Q: What does r²SCAN give for a neutral Ge vacancy (site 8 of 10) in Sn5Ge10Si in P3m1 (48-atom cell, from the pure elements)?
A: The E_form is 1.57 eV.

In experiments on FeGe2 (I4/mcm), the ordered moment is 1.2 μB (for Fe).
Q: What does optB86b-vdW give for CuAl2-type iron digermanide?
A: The density of states within about 0.4 eV of the Fermi energy is 0.559 states/eV per atom, the spin polarisation of the electronic states near the Fermi level is -24.36 % and the largest local spin magnetic moment μ_spin is 1.298 Bohr magnetons.

Q: What does HSE give for Ag6ZnSn2 in Immm?
A: The density of states within about 0.2 eV of the Fermi energy is 0.278 states/eV per atom.

Q: What does DFT-LDA give for the point defect Pb_As in La4SnAsS2 in P2/m, #10 (substitution level 1/4) (remark: doubtful: it includes the strain energy of another functional's geometry)?
A: The ΔE_sub is 2.19 eV.

Q: What does SG4 give for a thin (11-20)-oriented layer of BaCdOS (ca. 8 Å thick, in the ordered crystal's own setting)?
A: The theoretical band gap is 2.14 eV.

Task: estimate the rVV10 result for a nanosheet of indium sulfide in Pbam, #55 (2 layers thick).
Answer: hole conductivity effective mass (directional harmonic mean) 0.585 m₀

Q: What does GGA-PBEsol give for the point defect Br_S (site 6 of 8) in HfSn2PtS8 in P3m1, #156 (substitution level 1/24) (remark: doubtful)?
A: The net spin magnetisation per cell is 0.000 Bohr magnetons and the largest local spin magnetic moment μ_spin is 0.000 Bohr magnetons.

Q: What does GW (G0W0 from r2SCAN) give for Rh substituting for Zn in ZnTe in F-43m (1 in 16)?
A: The theoretical gap between the highest occupied and lowest unoccupied levels is 0.998 eV.

Task: estimate the GGA-PBEsol result for the (010) surface of ScPtGa in Pnma (6.5 Å film).
Answer: theoretical band gap 0.00 eV

Q: What does MS-B86bl give for a neutral S vacancy (site 5 of 6) in a sheet of Sb3AsS6 (40-atom cell) (remark: doubtful)?
A: The E_vac − E_CBM is 4.24 eV.

Q: What does HSE give for K2CdGeSe3S in Cm, #8?
A: The hole conductivity effective mass (directional harmonic mean) is 0.896 m₀ and the energy of mixing ΔE_mix (reference states: K2CdGeSe4 and K2CdGeS4, both in space group I-42m) is 2.726 meV/atom.

Q: What does DD-RSH-CAM give for the point defect Au_Cu in CuAsO4 in I-4, #82 (substitution level 1/4) (remark: doubtful)?
A: The theoretical max. energy gap near EF is 3.483 eV.

Task: estimate the HISS result for Y2Zr2N3 in P-1, #2.
Answer: density of states within about 0.4 eV of the Fermi energy 0.294 states/eV per atom

Task: estimate the r2SCAN+SOC result for the point defect Ti_Ru⁰ in Ti2RuPt5 in Pbam, #55 (32-atom cell, chemical potentials of the pure elements) (remark: doubtful: it includes the strain energy of another functional's geometry).
Answer: E_form -0.69 eV

Q: What does TM give for Zn substituting for Mg in Sr2MgAg in P4/mmm (1 in 8) (remark: doubtful: it includes the strain energy of another functional's geometry)?
A: The ΔE_sub is 0.07 eV.

Q: What does r²SCAN give for VPt3Zn2 in P4/mmm, #123?
A: The lattice parameter a is 2.783 Å, the lattice parameter c is 10.95 Å, the ρ is 15.02 g/cc, the average nearest-neighbor distance ⟨dNN⟩ is 2.667 Å and the shortest interatomic distance is 2.662 Å.